{"formula": "LiSm4Ni", "sg": "F-43m", "xc": "r2SCAN", "cell volume per atom [Å³ per atom]": 27.2}
{"formula": "SrLaMnSbO6", "sg": "Pc", "case": "(010) surface plane", "xc": "r2SCAN", "remark": "on (010), next to Mn and O", "dissociative adsorption barrier of gas-phase H2 (r2SCAN) [eV]": 0.77, "TS energy for H2 bond scission calculated with the r2SCAN meta-GGA [eV]": 0.77}
{"formula": "SrMgCdP2", "sg": "P21/c", "case": "(102) surface", "xc": "PBEsol", "ionization potential [eV]": 3.81}
{"formula": "Mg2Mn2Ta2O9", "sg": "P-3c1", "xc": "HSE06", "formation energy [eV per atom]": -2.70}
{"formula": "intermetallic MnAu3Sn4", "sg": "Cmce", "xc": "r2SCAN", "maximum on-site magnetic moment [μ_B]": 3.76, "saturation magnetisation μ_0M_s [T]": 0.00, "spin polarization ratio at the Fermi energy (absolute value) [%]": 0.00, "magnetic energy difference ΔE = E_other − E_FM (lowest-energy other order) [meV per magnetic atom]": -19}
{"formula": "intermetallic ZrAgHg", "sg": "Pnma", "xc": "r2SCAN", "maximum on-site magnetic moment [μ_B]": 0.47, "saturation magnetisation μ_0M_s [T]": 0.00, "spin polarization ratio at the Fermi energy (absolute value) [%]": 0.00, "magnetic energy difference ΔE = E_other − E_FM (lowest-energy other order) [meV per magnetic atom]": -17}
{"formula": "L12 Pt3In", "xc": "r2SCAN", "theoretical VBM–CBM gap [eV]": 0.00, "measured": "band gap 0 eV (Cu3Au type, a metal, no gap)"}
{"formula": "zirconium nitride Zr5N6", "sg": "R-3m", "case": "(0001) surface plane", "xc": "r2SCAN", "surface energy σ [J/m²]": 0.03}
{"formula": "gold rhodium sulfide AuRhS2", "sg": "P63/mmc", "xc": "r²SCAN+rVV10", "magnetization M [μB/atom]": 0.00}
{"formula": "TiWFe4BeSi", "sg": "I41md", "case": "(213) surface, no spin", "xc": "r2SCAN", "remark": "may be polar", "surface energy σ [J/m²]": 3.64}
{"formula": "SrCa(O2)(OH)2", "sg": "C2/m", "xc": "r2SCAN", "magnetization M [μB/atom]": 0.00}
{"formula": "Mn15Si17O48", "sg": "P1", "xc": "r²SCAN+U", "density [g/cm³]": 3.70, "energy relative to competing phases [meV atom⁻¹]": 44}
{"formula": "Y7MoSi8O28", "sg": "P1", "case": "(110) surface", "xc": "r2SCAN", "surface energy σ [J/m²]": 1.20}
{"formula": "Mg2C", "sg": "Fm-3m", "xc": "HSE06 with spin-orbit coupling where it matters, at 300 K", "m*_DOS,h (HSE06) [mₑ]": 5.66}
{"formula": "intermetallic LiRhCdSn", "sg": "F-43m", "xc": "r2SCAN", "formation energy [eV per atom]": -0.41}
{"formula": "potassium palladium aluminum arsenide K2Pd5AlAs2", "sg": "I4/mmm", "xc": "r2SCAN", "shear modulus G [GPa]": 22, "Young's modulus (Y) [GPa]": 55}
{"formula": "Ca8Mg5Fe2Si16O48", "sg": "C2", "xc": "r²SCAN+U", "density [g/cm³]": 3.34, "energy relative to competing phases [meV atom⁻¹]": 23}
{"formula": "cadmium gallium selenide CdGa2Se4", "sg": "Pc", "xc": "r²SCAN+rVV10", "K_0 [GPa]": 39, "measured": "CdGa2Se4 (I-4): bulk modulus 41.5 GPa (experimental value quoted from Grzechnik et al.)"}
{"formula": "molybdenum telluride MoTe2", "sg": "P63/mmc", "xc": "HSE06+D3", "theoretical VBM–CBM gap [eV]": 0.88, "measured": "band gap 0.94 eV (room-temperature photoluminescence)"}
{"formula": "fcc Pa", "case": "non-spin-polarized", "xc": "r2SCAN", "formation energy [eV per atom]": 0.03}
{"formula": "cesium platinum germanide Cs2PtGe3", "sg": "P-62m", "xc": "r²SCAN+rVV10", "magnetization M [μB/atom]": 0.00}
{"formula": "gallium aluminum carbide GaAl2C", "sg": "P63/mmc", "case": "dilute solid solution of oxygen", "xc": "r2SCAN", "C-site substitutional solution enthalpy of O [eV]": -5.23, "solution energy of O on the C site at saturation [eV]": 0.29, "misfit volume of substitutional oxygen on the carbon sublattice [Å3]": -5.7}
{"formula": "platinum tin germanide PtSnGe", "sg": "P21", "xc": "r2SCAN", "shear modulus G [GPa]": 25, "Young's modulus (Y) [GPa]": 69}
{"formula": "rubidium lithium oxide RbLiO2", "sg": "P21/c", "xc": "r2SCAN", "magnetization M [μB/atom]": 0.00}